We ran DFT-PBEsol on tetragonal FeY4Zn3 in P4/mmm and found that its density of states within about 0.4 eV of the Fermi energy is 1.033 states/eV per atom, its spin polarization near the Fermi level is -27.06 % and its largest atomic spin magnetic moment is 1.603 μB.
When substitutional In on the Ti site (6-fold site) in cubic NiTi2 in Fd-3m (1 in every 16 substituted) is calculated with PBEsol+DMFT, the maximum long-time d-shell magnetic moment in the paramagnetic phase is 0.266 μB and the max. instantaneous d moment is 1.675 μB.
When a (001)-oriented surface of cubic BCsH4 in F-43m (7.2 Å slab) is calculated with DFT-PBEsol, the theoretical lowest direct bandgap is 5.471 eV.
We ran hybrid DFT (HSE06) on a neutral La-on-Sr antisite in Sr2LaSbO6 in P21/c (40-atom cell) and found that its theoretical largest gap near EF is 4.164 eV and its theoretical ε(lowest unoccupied) − ε(highest occupied) is 0.000 eV.
When substitutional Hf on the Mo site (site 2 of 3) in cubic Mo7Nb9 in Pm-3m (1 in every 14 substituted) is calculated with DFT (r2SCAN), the substitutional energy is 0.7 eV.
When a neutral In antisite on the S site (4-fold site) in cubic Co4InS8 in F-43m (26 atoms/cell) is calculated with DFT (r2SCAN), the average nearest-neighbor outward relaxation at the defect site is 0.281 Å and the largest host-atom relaxation distance is 0.376 Å.
We ran DFT-PBEsol on cubic O2Sn in Pa-3 and found that its volume per atom is 11 Å³ per atom. Experiment gives O2Sn (P42/mnm) a volume of 11.91 Å³/atom (diffraction).
We ran mBEEF on Mn substituting for Ta in TaP in I41md (5.56% Mn) (remark: doubtful: the moment doesn't fit the electron count, so bands are partly filled on this k-mesh) and found that its total magnetic moment per cell is 2.765 μB and its largest atomic spin magnetic moment is 3.466 μB.